Calculated properties

Ge2Sn3O10 [Cmmm] / MACE-MPA-0 (machine-learned potential) / cell volume per atom 11.4 Å³/atom
HfSnSSe3 [P3m1] / PBE+D3(BJ) / cell volume per atom 24.1 Å³/atom
Sr2MgIrO6 [Fm-3m], -1.2% biaxial strain in the (001) plane / DFT-PBE (remark: not the ground state) / cell volume per atom 12.4 Å³/atom
InBiGaAlSb4 [Aem2], -1% biaxial strain in the (100) plane / DFT-PBEsol / cell volume per atom 33.3 Å³/atom
Te8S [C2, monoclinic] / DFT (LDA) / cell volume per atom 30.5 Å³/atom
AuScSbCl [R3m, rhombohedral], at a pressure of 1.5 GPa / vdW-DF / cell volume per atom 26.2 Å³/atom
InGa2P3 [I-4m2] / PET-OMat-S (machine-learned potential) / cell volume per atom 22.6 Å³/atom
TaMoN2 [P63/mmc, hexagonal], -0.75% biaxial strain parallel to (10-10) / DFT (r2SCAN) / cell volume per atom 10.3 Å³/atom
LiAg7O4 [R-3m, rhombohedral] / DFT-PBEsol / cell volume per atom 16.6 Å³/atom
CdZn6O7 [Imm2] / DFT-PBEsol / cell volume per atom 12.4 Å³/atom
Ge2Sb2Te5 [Cm] / DFT (LDA) / cell volume per atom 29.4 Å³/atom
NaYSe2 [R-3m] / MACE-MPA-0 (machine-learned potential) / cell volume per atom 26.3 Å³/atom
Ge6TeS2Se3 [Cm, monoclinic] / DFT-PBE / cell volume per atom 25.9 Å³/atom
Hf7Nb2 [P-6m2, hexagonal] / PET-MAD-S 1.6 (machine-learned potential) / cell volume per atom 21.1 Å³/atom
MgCdHg2Te4 [Pmm2, orthorhombic], uniaxial strain ε = -1.5% along [001] / PET-MAD-S 1.6+D3(BJ) (machine-learned potential) / cell volume per atom 34.2 Å³/atom
Ga2PAs [P3m1], -3% biaxial strain in the (0001) plane / PET-OMAD-S (machine-learned potential) / cell volume per atom 20.4 Å³/atom
In2GaAlS6 [P-6m2, hexagonal], at a pressure of 2 GPa / MACE-MPA-0 (machine-learned potential) / cell volume per atom 20.7 Å³/atom
rock salt SnSe [Fm-3m, cubic] / PET-OMat-S (machine-learned potential) / cell volume per atom 27.8 Å³/atom; vs lab value: volume 27.27 Å³/atom (diffraction)
CoPt [Imm2] / EAM (force field) / cell volume per atom 12.9 Å³/atom; vs lab value: CoPt (P4/mmm): volume 13.34 Å³/atom (diffraction)
WMo3S3Se5 [P3m1] / PBE+D3(BJ) / cell volume per atom 18.8 Å³/atom
In2GaAlN4 [Pc], -0.8% biaxial strain in the (001) plane / GFN1-xTB (tight binding) / cell volume per atom 14.5 Å³/atom
Ga4SbP3As2 [Cm, monoclinic], +2% biaxial strain parallel to (001) / SevenNet-0 (machine-learned potential) (remark: doubtful: it relaxed to a cell whose proportions differ from the given one's by over 8%) / cell volume per atom 23.6 Å³/atom
Ge2ZrSiO6 [Pmm2, orthorhombic] / SevenNet-0 (machine-learned potential) / cell volume per atom 12.6 Å³/atom
Hf2N2O [I4/mmm, tetragonal] / DFT-PBEsol / cell volume per atom 17.0 Å³/atom
PTaC2 [P3m1, trigonal] / DFT (LDA) / cell volume per atom 12.8 Å³/atom
CrCS [Pmn21, orthorhombic], uniaxial strain ε = -1% along [001] / DFT-PBEsol / cell volume per atom 10.7 Å³/atom
Al2NP [P3m1, trigonal] / PW91 / cell volume per atom 15.5 Å³/atom
MoB2 [P63/mmc, hexagonal] / PET-OMat-S (machine-learned potential) / cell volume per atom 9.5 Å³/atom; vs lab value: MoB2 (P6/mmm): volume 8.27 Å³/atom (diffraction)
ordered InCl0.5Br0.5 [Amm2, orthorhombic] / PET-OMat-S (machine-learned potential) / cell volume per atom 32.8 Å³/atom
ScGaSb2 [P3m1, trigonal] / PW91 / cell volume per atom 33.3 Å³/atom
2H-SnS2 [P-3m1, trigonal] / MACE-MPA-0+D3(BJ) (machine-learned potential) / cell volume per atom 22.2 Å³/atom
WMoSe2Te2 [P-6m2, hexagonal], uniaxial strain ε = +2% along [11-20] / DFT (LDA) / cell volume per atom 21.9 Å³/atom